tetragonal Al5Cd2 (space group I4/mmm), (100)-oriented surface, 5.9 Å film
functional: DFT-PBEsol
work function: 4.01 eV

cubic PtMnAs (space group F-43m), (110)-oriented surface, 8.4 Å film
functional: DFT-PBE
work function: 4.50 eV

omega-phase titanium, (0001)-oriented surface, 15.8 Å film
functional: DFT-PBEsol
work function: 3.74 eV
lab value: Ti (P63/mmc): work function = 4.45 eV ((0001) face)

Co2C (space group Pnnm), (100) surface, 6.5 Å film
functional: DFT (LDA)
work function: 5.03 eV

molybdenum mononitride, (11-20) surface slab, about 7 Å thick, with Nb for the outermost Mo
functional: DFT-PBE
work function: 4.03 eV

NbAs (space group I41md), (100) surface, 3.4 Å film
functional: DFT-PBE
remark: doubtful: the cells may differ in a second way, such as a distortion that only some of them made, so their differences needn't come from the stated change
work function: 4.83 eV

cubic Mn3Ge (space group Pm-3m), (111)-oriented surface, 10.4 Å film
functional: DFT-PBEsol
work function: 4.74 eV

Hf3O8 (space group Cmmm), (010) surface, 11.2 Å film
functional: DFT-PBE
work function: 6.81 eV

Cu, (001) film, about 7 Å thick, with Sn for the outermost Cu
functional: PBE+D3(BJ)
work function: 3.88 eV

trigonal MoTiC (space group P3m1), (11-20)-oriented surface, 6.0 Å film
functional: DFT (LDA)
work function: 3.83 eV

monoclinic Mo3Nb2 (space group C2/m), (100)-oriented surface, 13.0 Å film
functional: rev-vdW-DF2
work function: 3.83 eV

zinc-blende tantalum carbide, (110)-oriented surface, 15.3 Å film
functional: DFT-PBEsol
work function: 4.13 eV
lab value: TaC (Fm-3m): work function = 3.8 eV

orthorhombic Al2Ni (space group Immm), (001)-oriented surface, 8.0 Å film
functional: DFT-PBE
work function: 4.12 eV

VO2, (100) film, about 11 Å thick, with Se for the outermost O
functional: HSE06+D3(BJ)-ATM
remark: doubtful: this k-mesh is coarse for a metal
work function: 5.79 eV

B2 MnV, (110)-oriented surface, 4.0 Å film
functional: DFT-PBE
remark: doubtful
work function: 4.26 eV

AgAl (space group R-3m), (10-11) surface, 7.7 Å film
functional: DFT-PBE
work function: 4.06 eV

PtPdSi2 (space group Pmn21), (100) surface, 3.6 Å film
functional: DFT-PBE
work function: 4.90 eV

tetragonal Co2SrGe2 (space group I4/mmm), (101)-oriented surface, 7.5 Å film
functional: DFT-PBEsol
work function: 3.95 eV

monoclinic CoIrGe2 (space group P2_1), (100)-oriented surface, 14.2 Å film
functional: DFT-PBE
work function: 4.61 eV

NbMoN2 (space group P-6m2), (11-20) surface, 8.8 Å film
functional: PW91
work function: 3.88 eV

MoReS4 (space group C2/m), sheet, 2 layers
functional: DFT-r2SCAN
work function: 4.51 eV

tetragonal NiFe2Ru (space group P4/mmm), (110)-oriented surface, 8.4 Å film
functional: DFT-PBE
work function: 4.77 eV

ruthenium, (0001)-oriented surface, 6.4 Å film
functional: DFT-PBE
work function: 4.99 eV
lab value: work function = 5.4 eV ((0001) face)

cubic nickel hydride (space group Fm-3m), (110)-oriented surface, 6.5 Å film
functional: DFT-PBEsol
work function: 4.54 eV